Measurements on NiFe (P4/mmm) find a volume of 11.49 Å³/atom (diffraction).
Q: What does DFT (PBEsol) give for L10 NiFe in P4/mmm?
A: The volume is 10.8 Å³ per atom.

Q: What does SevenNet-l3i5 (machine-learned potential) give for Re3VHf2 in P63/mmc?
A: The volume is 17.2 Å³ per atom.

Q: What does r2SCAN meta-GGA give for Ni4Ir4Ge3Si5 in Pm?
A: The volume is 13.7 Å³ per atom.

Task: estimate the DFT (PBE) result for SnGeSeTe in R3m.
Answer: volume 28.3 Å³ per atom

Task: estimate the DFT (PBEsol) result for Cu3Co2 in Immm.
Answer: volume 10.9 Å³ per atom

When PbTiO3 (P4mm) is measured, the volume is 12.67 Å³/atom (158 K, diffraction).
Task: estimate the DFT (PBE) result for PTO in I4/mcm.
Answer: volume 12.5 Å³ per atom

Q: What does DFT (PBEsol) give for ZrHfN2 in P-6m2?
A: The volume is 11.6 Å³ per atom.

Q: What does DFT-LDA give for In3Na in Fm-3m?
A: The volume is 23.9 Å³ per atom.

Measurements on VCoSi (Pnma) find a volume of 12.23 Å³/atom (293 K, diffraction).
Q: What does DFT (PBE) give for VCoSi in Pnma?
A: The volume is 12.0 Å³ per atom.

Experiment gives PdSi (Pnma) a volume of 14.65 Å³/atom (diffraction).
Q: What does WC give for MnP-type palladium monosilicide in Pnma?
A: The volume is 14.7 Å³ per atom.

Q: What does PET-MAD-S 1.6 (machine-learned potential) give for AgCuAu2Sn2 in Immm?
A: The volume is 19.3 Å³ per atom.

In experiments on GeO2 (P42/mnm), the volume is 9.26 Å³/atom (diffraction).
Task: estimate the rigid-ion Morse (force field) result for germania in I41/amd.
Answer: volume 10.2 Å³ per atom

Task: estimate the r2SCAN meta-GGA result for SnGeTi2O8 in Pmmm.
Answer: volume 10.6 Å³ per atom

In experiments on NiK2As2 (Cmcm), the volume is 26.32 Å³/atom (diffraction).
Task: estimate the r2SCAN meta-GGA result for NiK2As2 in Cmcm.
Answer: volume 26.4 Å³ per atom

Task: estimate the DFT-LDA result for SnSi3C4 in P-43m.
Answer: volume 11.4 Å³ per atom

Task: estimate the GFN1-xTB (tight binding) result for GaAl5P2As4 in Cm.
Answer: volume 21.8 Å³ per atom

Task: estimate the r2SCAN+D3(BJ) result for TiHfSrBaO6 in Pmm2.
Answer: volume 13.3 Å³ per atom

When Al2Ti (Cmmm) is measured, the volume is 16.09 Å³/atom (diffraction).
Q: What does EAM (force field) give for ZrGa2-type Al2Ti?
A: The volume is 16.6 Å³ per atom.

Task: estimate the SevenNet-l3i5 (machine-learned potential) result for cubic SrHfO3 in Pm-3m.
Answer: volume 14.2 Å³ per atom

Task: estimate the MACE-MPA-0 (machine-learned potential) result for ZnCd2MgSe4 in I-4.
Answer: volume 27.7 Å³ per atom

Experiment gives CuMg2 (Fddd) a volume of 18.22 Å³/atom (diffraction).
Q: What does r2SCAN meta-GGA give for CuMg2 in Fddd?
A: The volume is 17.7 Å³ per atom.

In the lab, HfO2 (P21/c) shows a volume of 11.53 Å³/atom (diffraction).
Task: estimate the DFT (PBEsol) result for tetragonal hafnia.
Answer: volume 10.9 Å³ per atom

Task: estimate the DFT (PBEsol) result for MnPtMgO4 in Imma.
Answer: volume 11.5 Å³ per atom

Task: estimate the PET-MAD-S 1.6 (machine-learned potential) result for AlBN2 in Cm.
Answer: volume 8.7 Å³ per atom